formula; space group; system; theory; remark; result; measured
AsF3; Cmcm; -; evGW0@PBEsol; -; calculated direct band gap 7.316 eV; -
Li4AgCl5; R3m; -; vdW-DF-C09; -; enthalpy of formation -1.7 eV per atom; -
SrAlInSnO₆; R3, rhombohedral; -; SevenNet-l3i5 (machine-learned potential); -; Debye temperature from elastic wave velocities 455.7 K; -
chalcopyrite AgInS2; I-42d; +2% uniaxial strain along [100]; hybrid DFT (HSE06); -; V/N 25 Å3/atom; unstrained AgInS2 (I-42d): volume = 24.16 Å³/atom (diffraction)
MgZnZr₂Bi₂; Imma, orthorhombic; -; DFT (LDA); doubtful: it includes the strain energy of another functional's geometry; E_mix (ref. MgZrBi and ZnZrBi, both P4/nmm) 15.55 meV atom⁻¹; -
BaCaAg₄S₄; C2/m, monoclinic; -; WC; -; calculated band gap 0.6 eV; -
V₃Pd₂; I4/mmm, tetragonal; -; DFT (r2SCAN); -; V/N 14 Å3/atom; -
ZnPd5Al4; P4/mmm; -; DFT (r2SCAN); -; V/N 14 Å3/atom; -
Ti₃Mo₂Ni; P4/mmm, tetragonal; -; DFT (LDA); -; V/N 14 Å3/atom; -
VAu; Pmma, orthorhombic; lattice parameters set to VPt values; DFT-PBEsol; -; "density of states N(E) averaged over approximately EF ± 0.2 eV 1.005 states/eV per atom; mean magnitude of the group velocity on the Fermi surface 2.758 10⁵ m/s"; -
mercury(II) cyanamide; P2₁/c, monoclinic; -; HSE06+BSE; -; "Eb^exc of the direct-exciton ground state 0.537 eV; n at 589 nm including e–h interaction 2.342"; -
ordered Mg₀.₂Cd₀.₈S; I-4m2, tetragonal; -; PET-OMAD-S (machine-learned potential); -; "arithmetic mean of the Voigt and Reuss shear moduli 16.73 GPa; E_Hill 45.86 GPa; elastic stiffness c11 86.82 GPa; elastic stiffness c12 37.76 GPa; elastic stiffness c13 52.74 GPa; elastic stiffness c33 70.36 GPa"; -